DFT results

SevenNet-l3i5 (machine-learned potential) gives the manganese nickel cadmium silicide Mn2Ni4CdSi (R-3m, rhombohedral) a second-order elastic constant C44 of 34.40 GPa. SevenNet-0 (machine-learned potential) gives GaInSb2 (P3m1) a second-order elastic constant C44 of 12.38 GPa. MACE-MPA-0 (machine-learned potential) predicts that SrHfNi2Sb2 (R3m) has a second-order elastic constant C44 of 38.62 GPa. MACE-MPA-0 (machine-learned potential) gives CoNiCu2 intermetallic (P4mm, tetragonal) a second-order elastic constant C44 of 99.38 GPa, a polycrystalline Poisson's ratio ν (Hill average) of 0.304, a polycrystalline P-wave velocity of 5.362 km s⁻¹, a shear sound speed (polycrystalline) of 2.848 km s⁻¹ and a Debye temperature derived from elastic moduli of 420.2 K. r2SCAN+D3(BJ)-ATM gives In4SbP3 (P-43m, cubic) a second-order elastic constant C44 of 39.89 GPa, a polycrystalline Poisson's ratio ν (Hill average) of 0.291, a Vickers hardness (empirical model) of 4.572 GPa, a polycrystalline P-wave velocity of 4.504 km s⁻¹, a shear sound speed (polycrystalline) of 2.445 km s⁻¹ and a Debye temperature derived from elastic moduli of 268.7 K. PBE gives PtGa2 intermetallic (Fm-3m, cubic) (constrained to the PtSn2 lattice) a second-order elastic constant C44 of 6.89 GPa. Stillinger-Weber (force field) predicts that Zn5Hg2STe6 (R3m, rhombohedral) has a second-order elastic constant C44 of 18.16 GPa. EAM (force field) gives Fe2Pt3Ni3 (P-4m2) a second-order elastic constant C44 of 85.78 GPa, a polycrystalline Poisson's ratio ν (Hill average) of 0.375, a polycrystalline P-wave velocity of 4.226 km s⁻¹, a shear sound speed (polycrystalline) of 1.888 km s⁻¹ and a Debye temperature derived from elastic moduli of 275.6 K. PBE predicts that the silver sodium oxide AgNaO (P4/mmm, tetragonal) has a second-order elastic constant C44 of 16.92 GPa, a polycrystalline Poisson's ratio ν (Hill average) of 0.268, a polycrystalline P-wave velocity of 4.230 km s⁻¹, a shear sound speed (polycrystalline) of 2.382 km s⁻¹ and a Debye temperature derived from elastic moduli of 311.3 K. PBE predicts that Au has a second-order elastic constant C44 of 57.23 GPa, a polycrystalline Poisson's ratio ν (Hill average) of 0.405, a polycrystalline P-wave velocity of 3.409 km s⁻¹, a shear sound speed (polycrystalline) of 1.361 km s⁻¹ and a Debye temperature derived from elastic moduli of 175.5 K. When it is measured, the C44 is 42.4 GPa (cubic, 298 K), the Poisson's ratio is 0.42 (fcc), the longitudinal speed of sound is 3.24 km/s (approximate), the transverse speed of sound is 1.2 km/s (polycrystal, 295 K) and the Debye temperature is 165 K (low-temperature value). PET-OMAD-S (machine-learned potential) predicts that NbSiC2 (R3m, rhombohedral) has a second-order elastic constant C44 of 47.69 GPa, a polycrystalline Poisson's ratio ν (Hill average) of 0.326, a polycrystalline P-wave velocity of 7.782 km s⁻¹, a shear sound speed (polycrystalline) of 3.958 km s⁻¹ and a Debye temperature derived from elastic moduli of 574.1 K. MACE-MPA-0 (machine-learned potential) gives Hf2SiO (R-3m, rhombohedral) (remark: doubtful: it relaxed to a cell whose proportions differ from the given one's by over 8%) a second-order elastic constant C44 of 78.28 GPa, a polycrystalline Poisson's ratio ν (Hill average) of 0.388, a polycrystalline P-wave velocity of 4.043 km s⁻¹, a shear sound speed (polycrystalline) of 1.727 km s⁻¹ and a Debye temperature derived from elastic moduli of 234.7 K. PET-OMAD-S (machine-learned potential) predicts that Ge3Si7 (R3m, rhombohedral) has a second-order elastic constant C44 of 41.80 GPa. SevenNet-l3i5 (machine-learned potential) predicts that Cu2ClBr (P3m1) has a second-order elastic constant C44 of 8.97 GPa. PET-OMat-S (machine-learned potential) gives Li2GeMoO6 (R-3, rhombohedral) a second-order elastic constant C44 of 111.6 GPa, a polycrystalline Poisson's ratio ν (Hill average) of 0.218, a polycrystalline P-wave velocity of 7.794 km s⁻¹, a shear sound speed (polycrystalline) of 4.678 km s⁻¹ and a Debye temperature derived from elastic moduli of 720.8 K. PET-OMAD-S+D3(BJ) (machine-learned potential) gives the magnesium cadmium zinc telluride Mg2CdZnTe4 (P3m1, trigonal) a second-order elastic constant C44 of 10.45 GPa, a polycrystalline Poisson's ratio ν (Hill average) of 0.364, a polycrystalline P-wave velocity of 3.478 km s⁻¹, a shear sound speed (polycrystalline) of 1.610 km s⁻¹ and a Debye temperature derived from elastic moduli of 171.9 K.